{"formula": "Cl3 Rb1 Ti1", "sg": "P6_3/mmc", "xc": "DFT-HSE06", "calculated band gap E_g [eV]": 2.42}
{"formula": "Br1 Cs1 F4 Pb2", "sg": "P4/mmm", "xc": "DFT-HSE06", "calculated band gap E_g [eV]": 3.59}
{"formula": "I2 La1 S2 Y1", "sg": "P2/c", "xc": "DFT-HSE06", "calculated band gap E_g [eV]": 3.68}
{"formula": "Br6 Mo1 Rb3", "sg": "R-3c", "xc": "DFT-HSE06", "calculated band gap E_g [eV]": 3.68}
{"formula": "Ag1 Al3 S5", "sg": "P1", "xc": "r2SCANh", "calculated band gap E_g [eV]": 3.89}
{"formula": "Cu1 Rb1 Se1", "sg": "Pmma", "xc": "DFT-HSE06", "calculated band gap E_g [eV]": 2.43}
{"formula": "H5 I3 N1 P1", "sg": "P-1", "xc": "DFT-r2SCAN", "calculated band gap E_g [eV]": 2.72}
{"formula": "Pb2Cl3F", "sg": "Fmm2", "xc": "DFT-HSE06", "calculated band gap E_g [eV]": 4.35}
{"formula": "Al1 C1 N1 Si1", "sg": "P3m1", "xc": "DFT-r2SCAN", "calculated band gap E_g [eV]": 3.57}
{"formula": "Al1 Ba3 Cl1 S4", "sg": "Pnma", "xc": "DFT-HSE06", "calculated band gap E_g [eV]": 4.22}
{"formula": "F2 Na5 O4 V1", "sg": "P2_1/c", "xc": "DD-r2SCANH", "calculated band gap E_g [eV]": 8.54}
{"formula": "silicon diphosphide (SiP2)", "sg": "C2", "lab value": "SiP2 (Pnma): optical gap = 2.06 eV (5.5 K, A-exciton photoluminescence)", "xc": "r2SCAN+rVV10", "calculated band gap E_g [eV]": 0.09}